DFT results

crystal	space group	case	functional	theoretical direct gap Eg,dir [eV]	lab value
SnSb2Te4	R-3m	two-dimensional structure, thickness of 2 layers	DFT-LDA	0.359	-
molybdenum trioxide-II	-	-	HSE06@PBE	4.280	MoO3 (orthorhombic alpha-MoO3, Pnma): smallest direct gap = 3.2 eV (nanostructure, diffuse reflectance spectroscopy)
LiAg2Br3 (010)	Cmmm	slab thickness = 8.4 Å	HSE	4.203	-
tetragonal yttrium phosphate	-	-	DFT-LDA	5.999	optical gap = 8.55 eV (powder, 7 K, exciton peak in VUV luminescence excitation spectrum)
AgBiPI (11-20)	R3m	slab thickness = 8.1 Å	HSE	1.546	-
InGa2P3	Imm2	-	HSE06@PBE	2.108	-
CsLaCdN2 (100)	Cmc21	slab thickness = 7.4 Å	GGA-PBE	0.383	-
tetragonal γ-lithium aluminate (001)	-	slab thickness = 11.0 Å	HSE	5.498	-
C40 chromium disilicide	-	-	LAK	0.968	smallest direct gap = 0.67 eV (optical absorption)
stishovite (silica)	-	(100) facet, slab thickness = 6.3 Å	DFT-LDA	4.609	bulk SiO2 (P42/mnm): optical gap = 8.75 eV (single crystal, 290 K, optical absorption threshold)
zincblende gallium phosphide (110)	-	slab thickness = 3.9 Å	GGA-PBE	2.050	bulk GaP (F-43m): smallest direct gap = 2.78 eV (298 K, at zone centre)
ZrPCl	P3m1	two-dimensional structure, thickness of 3 layers	DFT-LDA	0.851	-
cesium hexachlorogermanate	Fm-3m	-	HSE06@PBE	3.320	-
BiSb3Te6	Pm	-	HSE06+D3(BJ)	0.250	BiSb3Te6 (alloy, R-3m): band gap = 0.17 eV (FTIR absorption edge)
tantalum pentoxide (110)	Cmmm	slab thickness = 3.7 Å	RPBE	2.807	bulk Ta2O5 (Amm2): band gap = 4.0 eV (powder, diffuse reflectance)
YSc4N5 (001)	I4/m	slab thickness = 9.1 Å	r²SCAN	0.549	-